DFT results

[HSE06 hybrid DFT] orthorhombic CZGS (Cu2ZnGeS4) in Ama2, -3% biaxial strain in the (001) plane (remark: doubtful: the cell may not be fully relaxed): volume = 18.7 Å³/atom
[DFT (PBEsol)] tetragonal NbVPt2 in P4/mmm: volume = 14.8 Å³/atom
[r²SCAN-L] orthorhombic YCoGeSi in Cmcm (remark: doubtful: it includes the strain energy of another functional's geometry): energy of formation = -0.70 eV/atom
[r2SCAN meta-GGA] triclinic GaB4As3PSb in P1, +2% biaxial strain in the (100) plane, other dimensions held (remark: doubtful): mean electron mass = 0.30 m_e
[r²SCAN+rVV10] Hf3Pt5 in Pbam (remark: doubtful: it includes the strain energy of another functional's geometry): energy of formation = -1.13 eV/atom
[HSE06 hybrid DFT] PbCd2STe2 in Imm2: theoretical smallest direct gap = 1.908 eV
[HSE06 hybrid DFT] cubic Nb6AlGa in Pm-3, on the lattice of Nb6AlSn: theoretical band gap = 0.00 eV
[DFT (PBEsol)] monoclinic Ag3Cd2PO6 in C2/m (remark: doubtful): hole mass (harmonic mean over directions) = 1.475 m_e
[BLYP] orthorhombic TiMoAs2 in Pmc21: density of states within about 0.2 eV of the Fermi level = 0.444 states/eV per atom
[r2SCAN meta-GGA] MoPt3 in P63/mmc, on the lattice of MoNi3: theoretical band gap = 0.00 eV
[HSE12s] monoclinic Sc2ZnSnN4 in Pm: theoretical band gap = 2.15 eV
[DFT-LDA] AgCd2GaS4 in Pm: volume = 22.4 Å³/atom; vs measured: AgCd2GaS4 (Pmn21): volume = 23.30 Å³/atom (293 K, diffraction)